First-principles data

SrCaMgPAs (Cmc2₁), ε_biax = +2.4% in the (100) plane | GLLB-SC | hole eff. mass (directional harmonic avg.): 0.523 mₑ
Mg₃Y₄Ag (P4/mmm), ε_biax = -0.5% in the (110) plane | MS-B86bl | density of states N(E) averaged over approximately EF ± 0.2 eV: 0.999 states/eV per atom
YRuPd (Imma) | r²SCAN | mean atomic volume: 18.2 Å³ per atom
Ba₂Mg₃Sb₂O₂ (I4/mmm) | PET-OMat-S (machine-learned potential) | modulus of rigidity (Hill average): 33.76 GPa | isotropic Young's modulus in the Voigt–Reuss–Hill (VRH) scheme: 82.64 GPa | elastic stiffness coefficient c11: 93.81 GPa | elastic stiffness coefficient c12: 48.22 GPa | elastic stiffness coefficient c13: 28.28 GPa | elastic stiffness coefficient c33: 66.17 GPa
BiSc₃O₆ (R3̄), lattice parameters set to YSc₃O₆ values | r²SCAN | median optical transition energy: 7.418 eV
YNiAlGa (Cmc2₁) | WC | density of states N(E) averaged over approximately EF ± 0.2 eV: 0.418 states/eV per atom
Pb₂SiO₄ (Pnma) | r²SCAN | heat of formation: -2.07 eV atom⁻¹ [observed: Pb2SiO4 (phase not stated): formation enthalpy = -312.7 kcal/mol (298 K)]
Ta2FeSi2 (P4/mbm) | PET-OMat-S (machine-learned potential) (remark: without LO-TO splitting) | highest optical phonon frequency at Γ: 464 1/cm
chalcopyrite CdGeP₂ (I4̄2d), ε_biax = +3% in the (001) plane | CHGNet 0.3.0 (machine-learned potential) | E_strain: 2.459 meV per atom | average in-plane stress (tensile positive): 0.532 GPa
Co₃AuN (P4̄m2) | SevenNet-0 (machine-learned potential) (remark: not the ground state) | mean atomic volume: 11.1 Å³ per atom
Ni₃CuAl₃ (R3m) | WC | density of states N(E) averaged over approximately EF ± 0.2 eV: 0.940 states/eV per atom
BaIn₂O₄ (P2₁/m), ε_biax = +1.6% in the (100) plane | r²SCAN | lattice parameter along the a axis: 6.351 Å | b-axis lattice constant: 4.428 Å | lattice parameter c: 8.225 Å | crystal density: 6.337 g/cc | mean nearest-neighbour (NN) spacing: 2.238 Å | smallest first-neighbour distance of indium: 2.155 Å
Hf2Si3C5 (I-4m2) | SCAN | density of states N(E) averaged over approximately EF ± 0.2 eV: 0.049 states/eV per atom
NaPbCoH₆ (Cm) | GGA-PBEsol | computed lowest direct bandgap: 1.659 eV
HfCd (P4/nmm), lattice parameters set to HfAg values | DFT-LDA | density of states N(E) averaged over approximately EF ± 0.2 eV: 0.733 states/eV per atom | mean carrier speed at the Fermi energy: 3.867 10⁵ m/s
MgPt₅Al₂ (I4/mmm) | v2-sregTM | density of states N(E) averaged over approximately EF ± 0.2 eV: 0.315 states/eV per atom
SrCu2O2 (I41/amd), +2% biaxial strain in the (100) plane, other dimensions held | HSE | mean nearest-neighbour (NN) spacing: 1.990 Å | smallest first-neighbour distance of oxygen: 1.856 Å | largest O–ligand distance in the first coordination shell: 1.862 Å
GdBi₂O₄Cl (P4/mmm) | PBE0 | maximum site-projected spin moment: 6.902 μB
Cd₄Zn₂S₃Te₃ (Cm), ε_biax = -1% in the (001) plane | GGA-PBEsol | E_strain: 1.839 meV per atom | average in-plane stress (tensile positive): -1.013 GPa
BaTi₂O₅ (Pnma), +0.8% uniaxial strain parallel to [010] | B1WC | computed band gap Eg: 4.26 eV [observed: BaTi2O5 (C2): optical gap = 3.4 eV (roughly, at an unstated temperature, from the optical absorption edge, on a single crystal)]
BaLaNiRuO₆ (I4̄) | MACE-MPA-0 (machine-learned potential) | mean atomic volume: 13.0 Å³ per atom
BaCdBiF (P4/nmm) | GGA-PBEsol (remark: doubtful: the gap is so narrow that the bands may be inverted) | hole eff. mass (directional harmonic avg.): 0.213 mₑ
Y₃SiC (Pm3̄m) | HSE | heat of formation: -0.60 eV atom⁻¹
Rb₃IrH₆ (Fm3̄m), pressure: 3 GPa | GGA-PBEsol | median optical transition energy: 7.204 eV